Q: What does rev-vdW-DF2 give for Ti(CH3CH(CH3)O)2 adsorbed on Si/Ti-terminated Ti5Si3(0001) (remark: this method missed its lab check; the program warned about an electronic state)?
A: The E_f (vs. Ti(s), CH4(g), H2O(g), H2(g)) is -0.42 eV.

Task: estimate the RPBE on rescaled r2SCAN geometries result for a freestanding (110) thin film (t = 0.68 nm) of tungsten disilicide (#139) (3 atomic planes, ordered array of 5.6 H adatoms per nm² on the upper surface) (remark: not checked against measurements).
Answer: hydrogen adsorption energy ΔE_ads per adatom (referenced to ½ H2, negative if favorable, without zero-point correction) -0.18 eV

Q: What does r²SCAN give for an H atom (neighbours Ga at 1.56 Å (which has 4 O); nearest O at 2.82 and 2.83 Å) at an O vacancy holding one H (charge 0; as H on metal; the missing O was bonded to 2 Ga and 1 Zn; nearest metals Ga at 1.9 Å, Zn at 2.5 Å, Ga at 2.9 Å, Ga at 3.0 Å and In at 3.6 Å) in amorphous-phase InGaZnO4 (remark: not checked against measurements; a learned potential made the glass; this form is never the stable one in HSE06)?
A: The isotropic hyperfine coupling a_iso(¹H) is 4.2 MHz, the ¹H A-tensor principal value (smallest by absolute value) is 2.8 MHz, the principal ¹H hyperfine coupling constant of intermediate magnitude is 3.1 MHz and the largest-magnitude principal value of the ¹H hyperfine tensor is 6.6 MHz.

Task: estimate the a mean-field microkinetic model on optB88-vdW//rev-vdW-DF2 (worse than guessing on published processes) result for thermal ALD of Ni2Si on Ni-terminated δ-Ni2Si(100) (axes b < a < c) from Ni(tmeda)Cl2, then Si2H6 (doses: 10 Pa for 2 s then 100 Pa for 10 s, with 5 s purges, tmeda: tetramethylethylenediamine) (remark: this model missed its lab check; growth from the precursor alone may be false; the model has no sink for the precursor's carbon, so any that stays limits growth; some by-products' volatility is assumed; saturation is unsure, as dense layers rebuild the surface; unlimited, CVD-like growth from an endless supply of gas, off the film's composition, with solid C favoured; the amount may depend on the film's assumed reach).
Answer: net Ni deposition per ALD cycle at 400 °C 45 atoms/nm² and net Si deposition per ALD cycle at 400 °C 89 atoms/nm²

Q: What does r2SCAN+rVV10 give for wurtzite Al0.75Sc0.25N with Ga on 8.33% of the cation sites ((0001) film at -2% biaxial strain, one quasi-random Al32Sc12Ga4N48 cell)?
A: The N effective coordination number is 3.8 and the average bond length of N is 1.918 angstrom.

Q: What does r2SCAN on HSE06 geometries give for the Si_Hf defect in monoclinic hafnia (#14) (charge -1, spin 1/2, about C1 symmetry, nucleus: O with 3 Hf at 2.07 to 2.15 Å, 2.66 Å from the atom with the most spin) (remark: in a test radical the isotropic part was over 25% off the all-electron value)?
A: The isotropic ¹⁷O hyperfine constant A_iso is -29.2 MHz and the ¹⁷O axial hyperfine parameter b with A∥ = a + 2b is -3.86 MHz.

Q: What does r2SCAN on r2SCAN+rVV10 geometries give for one N2 molecule in carbon-doped oxide (SiCOH) with two CH3 for every three Si (amorphous Si27C18O45H54 model) (remark: not checked against measurements; the glass is a bond-switching model)?
A: The solution energy E_sol at the lowest-energy site (gas-phase reference, negative = bound, median over 5 simulation cells) is -0.04 eV.

Q: What does DD-PBE0 give for the N_O defect in a-In-Zn-O (In/Zn = 1/1) (averaged over sites, Fermi level at EC, chemical potentials from ½N2 and ½O2) (remark: a learned potential made the glass; not checked against measurements, and a related check on crystals missed)?
A: The charged-state formation energy (q = +1) is 5.45 eV and the charged-state formation energy (q = -1) is 3.95 eV.

Q: What does RPBE//r2SCAN+rVV10 give for the reaction MoOCl4 → MoOCl3* + Cl* on clean (110) facet of Mo (1.12 nm² supercell) (remark: not checked against measurements)?
A: The reaction energy before product desorption, relative to the separated reactants is -4.44 eV.

Q: What does r2SCAN+rVV10//rev-vdW-DF2 give for the reaction Al(C2H5)F2* → AlF2* + C2H5* on Al/Co-terminated CoAl(110) (remark: this method puts whole depositions too far uphill; the slab's lower magnetic state isn't used)?
A: The reaction energy relative to isolated adsorbed species, without coadsorbate interactions is -0.38 eV.

Task: estimate the non-spin-polarized r2SCAN+rVV10//rev-vdW-DF2 result for SiCl2(CH3)2* → SiCl2CH3* + CH3* on W(110) (remark: the same calculation in rev-vdW-DF2 missed its lab check; these minima needn't be the lowest).
Answer: forward reaction barrier relative to the local minimum directly before the TS 0.574 eV and activation energy for the back reaction from the local minimum just after the saddle point 1.373 eV

Q: What does RPBE give for 4-atom gold cluster on the (100) surface of copper (unreacted with the surface) (remark: the same calculation in r2SCAN+rVV10 missed its lab check; a larger cell may hold a lower, longer shape)?
A: The energy of the heaped or upright form less the flat-lying form is 0.75 eV.

Q: What does LAK on r2SCAN geometries give for an In atom (bonded to 4 O; to 5 O without the defect; 2.67 Å from the defect) at an O vacancy holding one H (charge +1; as H on metal; the missing O was bonded to 2 In and 1 Ga; nearest metals Ga at 2.0 Å, In at 2.4 Å, In at 2.7 Å, In at 3.1 Å and In at 3.3 Å) in amorphous In-Ga-Zn oxide (In:Ga:Zn = 10:1:1) (remark: such values missed their lab check, which had only other elements; a learned potential made the glass)?
A: The ¹¹⁵In NQCC (C_Q) is -229 MHz.

Task: estimate the r²SCAN result for w-Ga0.75Sc0.25N:Lu with Lu at 12.5% of cation sites (zero pressure, one Ga30Sc12Lu6N48 SQS) (remark: not checked against measurements).
Answer: ε⊥^S (static, E ⊥ c) 10.77 and static dielectric constant along c at fixed strain 14.33

Q: What does GGA-PBEsol give for the Σ77 (8-23)[11-2] symmetric tilt grain boundary in fcc Rh (remark: the same calculation in r2SCAN missed its lab check; a lower structure may exist; may depend on the cell's size)?
A: The grain boundary energy per unit area is 1.560 J/m^2.

Q: What does RPBE give for germanium (#227) (under uniaxial tension along [100], all other stress components relaxed) (remark: not checked against measurements)?
A: The nominal tensile strain at the stress maximum is 25 %.

Q: What does ωB97M-V/C-PCM//B3LYP-D4 give for the cleavage of the Si–Sn bond by HF in water for the Si(OH)3-SnH3 cluster model of SiGeSn (3 added explicit waters, c(etchant) = 1 mol/L, along the associative path) (remark: this method missed its lab check)?
A: The Gibbs free energy of association of the separated reactants into the reactant complex at 25 °C is 24.9 kJ/mol, the ΔG at 25 °C from the separated reactants to the first transition state (Si–F bond formation with hydrogen transfer) is 61.2 kJ/mol, the ΔG for forming the first intermediate, an adduct, from the separate reactants at 25 °C is 37.2 kJ/mol, the Gibbs free energy of TS2 (Si–Sn bond cleavage) relative to the separated reactants at 25 °C is 43.2 kJ/mol, the ΔG of the second intermediate vs. separated reactants (bond broken, new group bound to the center, 25 °C) is 14.9 kJ/mol and the free energy of the third activated complex (H transfer) relative to the sum of the individual reactant free energies at 25 °C is 14.1 kJ/mol.

Task: estimate the CCSD(T)//ωB97X-D3(BJ) result for the gas-phase dissociative electron attachment e⁻ + CuCl(NCMe) → Cu(NCMe) + Cl⁻ (NCMe: acetonitrile) (remark: not checked against measurements).
Answer: thermodynamic threshold (T = 0 K) 1.67 eV

Q: What does r2SCAN-D4//ωB97X-D3(BJ) give for the gas-phase ion-pair formation e⁻ + AlMe(nBu) → AlMe⁺ + nBu⁻ + e⁻ (remark: not checked against measurements)?
A: The thermodynamic threshold (T = 0 K) is 9.53 eV.

Task: estimate the r²SCAN result for polar o-HfO2 with 12.5% of the cations replaced by Tm and 3.12% of the O sites left vacant as compensation (zero pressure, one Hf28Tm4O62 SQS) (remark: not checked against measurements).
Answer: cell length a 5.254 angstrom, b 5.063 angstrom and c lattice parameter 5.115 angstrom

Task: estimate the r2SCAN+rVV10 result for the band of the bend of OH bonded to Hf and Zr (the highest in wavenumber of 3 such; one mode per cell) at the reacting site after the step O-H* + HfCl4 → O-HfCl3* + HCl on hydroxylated monoclinic ZrO2(-111) slab carrying 4.5 bridging OH groups per square nanometer (cell area 1.3 nm²) (remark: such values missed their lab check in r2SCAN+rVV10; the product may have lower forms).
Answer: ω_harm 769 1/cm

Q: What does LAK on r2SCAN geometries give for an O atom (bonded to 4 In; 3.86 Å from the defect) at interstitial H (charge -1; as a hydroxyl; nearest metals In at 2.6 Å, In at 2.6 Å, In at 2.8 Å, In at 2.9 Å and In at 3.0 Å) in amorphous-phase In2O3 (remark: such values missed their lab check; a learned potential made the glass; it may ionize in a larger cell; metals trap two of the electrons, and in HSE06 such forms are almost never as stable as charge +1; includes a lasting rearrangement of the glass; the sign means little, as η is near 1)?
A: The ¹⁷O NMR quadrupolar coupling parameter C_Q is -1.85 MHz.

Q: What does PBE0-D3(BJ)/SMD//B3LYP-D4 give for the aqueous cleavage of the Ti-O bond of Ti(OH)2F-OTi(OH)3 (a cluster model of TiO2) by H2O2 (keeping its O-O bond) (3 further explicit waters, etchant at 1 mol/L, a path on which the metal first binds the new group) (remark: this method missed its lab check; includes the metal's uptake of water; the metal may hold too few waters; forms with a further bridge, which can be much lower, were left out)?
A: The relative Gibbs energy of TS4 (hydrogen transfer, 25 °C, separated reactants taken as zero) is -12.9 kJ/mol, the Gibbs energy of the fourth intermediate relative to the separated reactants (with the bond whole and a new group other than water on the metal, 25 °C) is -24.5 kJ/mol, the ΔG of TS5 (Ti–O cleavage) vs. separated reactants at 25 °C is 0.6 kJ/mol and the ΔGPC relative to isolated reactants (T = 25 °C) is -17.0 kJ/mol.

Task: estimate the RPBE//rev-vdW-DF2 result for the reaction Ru(acac)* → Ru* + acac* on Ru(10-11) (acac: acetylacetonate) (remark: this method puts whole depositions too far uphill; close to its periodic image, so may depend on the cell's size).
Answer: reaction energy relative to isolated adsorbed species, without coadsorbate interactions -0.08 eV

Task: estimate the r²SCAN result for AgCa (#63) (axes a < c < b).
Answer: cell length a 4.091 angstrom, lattice constant b 11.306 angstrom and unit-cell parameter c 4.633 angstrom
When AgCa (Cmcm) is measured, a = 4.08, b = 11.48, c = 4.65 Å (diffraction, on the paper's own axes).

Q: What does HISS + transition-state theory with a kT/h prefactor give for a single O vacancy in the near-interface region of an amorphous Al2O3/(-201)-oriented β-Ga2O3 structure (3.3 Å into the β-Ga2O3 from interface 1, total charge +1, reaction: H in the O vacancy → the vacancy + H on a nearby anion) (remark: one path at one site in one model; the products have a lower arrangement; not checked against measurements)?
A: The log10 of the reverse-reaction rate per second with zero-point vibrational energy correction, 125 °C is 7.5 and the log10 of the reverse-reaction rate per second with zero-point vibrational energy correction, 400 °C is 9.9.

Q: What does PBE0-D3(BJ) give for the gas-phase reaction P(OMe)3 → PH(OMe)2 + HCHO?
A: The modulus of the imaginary harmonic frequency of the transition structure is 429 1/cm, the breaking C-H bond length in the transition state is 1.286 angstrom, the breaking P-O bond length in the transition state is 2.105 angstrom and the P-H distance of the forming bond at the TS is 1.714 angstrom.

Task: estimate the optB88-vdW//rev-vdW-DF2 result for the BN(a) → B(a) + N(a) dissociation step on the Ir(211) facet (remark: the same calculation in rev-vdW-DF2 missed its lab check; the barrier may be too low, as DFT didn't follow the whole path).
Answer: activation barrier relative to the adsorbed reactant 1.28 eV

Task: estimate the r²SCAN result for O-site vacancy in the amorphous phase of Ga2O3 (sample average) (remark: a learned potential made the glass; not checked against measurements; the RPA puts such levels lower in energy).
Answer: EC − ε(+2/0) with each charge state at its lowest-energy site 0.09 eV

Task: estimate the harmonic transition-state theory on RPBE//rev-vdW-DF2 result for SiH3I* → SiH3* + I* on the Si-terminated NiSi2(111) surface.
Answer: log10 of the reverse rate constant in s⁻¹ at 300 °C, per site at unit coverages 0.1 and common logarithm of the reaction probability per molecule striking the surface from the gas at 300 °C -9.6

Q: What does r2SCAN on HSE06 geometries give for the Va_N–F_O center in disilicon dinitride oxide (#36) (charge +1, spin 1/2, about C1 symmetry, nucleus: F with 1 Si at 1.66 Å, part of the defect, 3.23 Å from the atom with the most spin) (remark: this charge is never the stable one; in a test radical the isotropic part was over 25% off the all-electron value)?
A: The ¹⁹F isotropic hfc constant is 129 MHz and the anisotropic hf coupling A_aniso of ¹⁹F (A∥ = A_iso + 2A_aniso) is 17.5 MHz.

Q: What does HSE give for the Li_i defect in alpha-quartz silica (#154) (charge 0, spin 1/2, about C1 symmetry, nucleus: O with 2 Si at 1.60 to 1.65 Å, 1.65 Å from the atom with the most spin) (remark: this charge is never the stable one; its structure isn't quite that of the measured centre)?
A: The principal component of A(¹⁷O) with the smallest absolute value is -67.2 MHz, the oxygen-17 hyperfine interaction tensor eigenvalue with the middle absolute value is -67.6 MHz, the ¹⁷O principal hyperfine coupling constant (largest in magnitude) is -77.3 MHz and the core spin-polarisation contribution to A_iso(¹⁷O) is 1.07 MHz.